First-principles data

| formula | space group | case | functional | remark | calculated band gap Eg [eV] | measured |
|---|---|---|---|---|---|---|
| orthorhombic Gd₂GeSi | No. 38 | ε_biax = +1.6% in the (001) plane | DFT (PBEsol) | - | 0.00 | - |
| monoclinic TaNbO₅ | No. 10 | - | WC | doubtful: the cells may differ in a second way, such as a distortion that only some of them made, so their differences needn't come from the stated change | 1.57 | - |
| orthorhombic dicesium trisulfide (Cs₂S₃) | No. 36 | - | PBE+D4 | - | 1.26 | - |
| orthorhombic LaThW₂B₈ | No. 38 | ε_biax = -1.5% in the (001) plane | DFT (PBEsol) | - | 0.00 | - |
| hexagonal Ge₃Si₃N₈ | No. 174 | - | DFT (PBE) | - | 3.12 | - |
| SnGeC2 | Cm | +1% biaxial strain in the (001) plane, other dimensions held | r2SCAN meta-GGA | - | 2.03 | - |
| orthorhombic WMo₂Si₆ | No. 21 | uniaxially strained by -2.4% along [001] | r2SCAN meta-GGA | - | 0.00 | - |
| wurtzite beryllium telluride | - | - | DFT-LDA | - | 2.00 | BeTe (zincblende, F-43m): band gap 2.7 eV |
| orthorhombic SiSe2 | Ibam | - | optB88-vdW | - | 1.54 | SiSe2 (phase not stated): band gap 2.4 eV |
| GeZnO2 | Pmc21 | - | r²SCAN+rVV10 | - | 2.40 | - |
| monoclinic Sn₃C₂Ge | No. 6 | - | DFT (PBE) | - | 0.00 | - |
| trigonal Sc₂InGaO₆ | No. 164 | - | r²SCANh | - | 3.33 | - |
| Hf₄TiSe₁₀ | - | two-dimensional crystal | r2SCAN meta-GGA | - | 0.30 | - |
| Zn2STe | P-4m2 | -3% biaxial strain in the (001) plane | GW (G₀W₀@PBE) | - | 1.49 | unstrained ZnS0.5Te0.5 (alloy): band gap 2.36 eV |
| CsKSnCl6 | P4/nmm | - | DFT-LDA | - | 2.21 | - |
| CuFeP | P-62m | - | WC | - | 0.00 | - |